Computed values

In3Ga2AsSb4 (space group R3m) (-1.5% uniaxial strain along [0001]) was studied in PET-OMAD-S (machine-learned potential), where its cell volume per atom equals 30.6 Å^3/atom.
Al6Lu2Pd (space group P-3m1) was studied in OFR2, where its cell volume per atom equals 18.0 Å^3/atom.
CuMo5NbPt (space group Pmm2) was studied in optB88-vdW, where its cell volume per atom equals 15.6 Å^3/atom.
Ag2SSiSrTe3 (space group Cm) was studied in DFT (r2SCAN), where its cell volume per atom equals 29.5 Å^3/atom.
kesterite Cu2ZnSnSe4 (space group I-4) (-3% uniaxial strain along [001]) was studied in r2SCAN+D3(BJ), where its cell volume per atom equals 22.5 Å^3/atom. Experimentally, unstrained Cu2ZnSnSe4 (I-42m) has a volume of 22.93 Å³/atom (diffraction).
Within optB88-vdW, Cd3PBrI2 (space group Pm) is found to have a cell volume per atom of 35.4 Å^3/atom.
Within DFT (r2SCAN), Ga4HfSb4Zr3 (space group I4mm) is found to have a cell volume per atom of 21.7 Å^3/atom.
Within DFT (PBEsol), tetragonal SiS2 (space group I-42d) (-0.8% biaxial strain in the (001) plane) is found to have a cell volume per atom of 21.5 Å^3/atom. Experiment gives unstrained SiS2 (I-42d) a volume of 21.34 Å³/atom (diffraction).
CFO3RbSr (space group P-6m2) was studied in DFT (r2SCAN), where its cell volume per atom equals 16.7 Å^3/atom. Measurements on it find a volume of 16.65 Å³/atom (293 K, diffraction).
Within DFT (r2SCAN), Ag2CdSeSiTe3 (space group Cm) (-3.6% biaxial strain in the (100) plane) is found to have a cell volume per atom of 28.8 Å^3/atom.
SrCaCdAsSb (space group Cmc21) (-2% uniaxial strain along [100]) was studied in MS0, where its cell volume per atom equals 29.5 Å^3/atom.
Mo3Se8W (space group P-6m2) (+0.75% uniaxial strain along [11-20]) was studied in r2SCAN+D3(BJ), where its cell volume per atom equals 20.6 Å^3/atom.
Within HISS, Ag2AuInSn2 (space group P-4m2) is found to have a cell volume per atom of 23.4 Å^3/atom.
τ-manganese aluminum (space group P4/mmm) (+1% uniaxial strain along [100]) was studied in DFT (r2SCAN), where its cell volume per atom equals 13.5 Å^3/atom.
Within r2SCAN+D3(BJ)-ATM, Ca2ThS4 (space group Cmmm) (-3% uniaxial strain along [001]) is found to have a cell volume per atom of 26.6 Å^3/atom.
Cd2Mg2S3Se (space group R3m) was studied in DFT (r2SCAN), where its cell volume per atom equals 24.8 Å^3/atom.